Compound; Symmetry; Case; Functional; Remark; Result; experimental value
Zr2Ir3CuSi4; P-4m2, tetragonal; +2% biaxial strain in the (001) plane; HSE06; doubtful; strain energy per atom 5.549 meV per atom; -
AgSnTlS3; Cmcm; +1.6% biaxial strain in the (001) plane; HSEsol; -; calculated energy gap 0.9 eV; -
arsenic trichloride (AsCl3); R-3, rhombohedral; at 4 GPa; evGW0@PBEsol; -; calculated energy gap 5.2 eV; -
CaAu4In2; I4/mmm, tetragonal; -; HSE12s; -; calculated energy gap 0.0 eV; -
NaAc2FeSe6; Fm-3m, cubic; -; r²SCAN; doubtful; spin polarization P close to the Fermi level -21.13 %; -
CrB-type zirconium monosilicide; -; -; r²SCAN; -; "length of lattice vector a 3.774 angstrom; unit-cell edge length b 9.945 angstrom; length of lattice vector c 3.756 angstrom; D_calc 5.622 g/cc; average distance from each atom to its closest neighbor 2.591 angstrom; shortest bond length from Si to its first coordination sphere 2.438 angstrom"; "a = 3.764, b = 9.917, c = 3.748 Å (diffraction, on the paper's own axes); ZrSi (phase not stated): density 5.56 g/cm³ (X-ray)"
MnIrCoPb; F-43m, cubic; -; RPA@PBEsol; doubtful: it includes the strain energy of another functional's geometry; formation energy 0.1 eV/atom; -
lanthanum disilicide (LaSi2); I41/amd, tetragonal; on the lattice of CmSi2; GGA-PBEsol; -; DOS within ~0.2 eV of EF 0.530 states/eV per atom; -
Li2MgSiS4; I-4, tetragonal; +2% biaxial strain in the (001) plane, other dimensions held; HSE06; -; "calculated lowest direct bandgap 4.769 eV; mean in-plane stress σ∥ (positive = tensile) 1.670 GPa"; -
Co7Ni2Cu; P3m1, trigonal; -1.2% uniaxial strain along [0001]; EAM (force field); -; V/N 11 A^3/atom; -
CeNiAlGa3; Cmcm, orthorhombic; -; optB88-vdW+SOC; -; DOS within ~0.4 eV of EF 1.404 states/eV per atom; -
CuCo3Ni2; Amm2, orthorhombic; -; HISS; -; "DOS within ~0.2 eV of EF 0.279 states/eV per atom; spin polarization P close to the Fermi level -28.37 %; highest spin moment of any atom 2.226 μB"; -
B1 yttrium monoselenide; -; -; PBEsol+SOC; -; V/N 23 A^3/atom; volume 23.76 Å³/atom (diffraction)
BeCd6Se7; R3, rhombohedral; -; HSE06; -; formation energy -0.8 eV/atom; -
NiGe2; C2/m; -; SG4; -; V/N 15 A^3/atom; -
Ag2CdGeSe3Te; Cm; -1% uniaxial strain along [100]; r²SCAN; -; calculated lowest direct bandgap 0.163 eV; -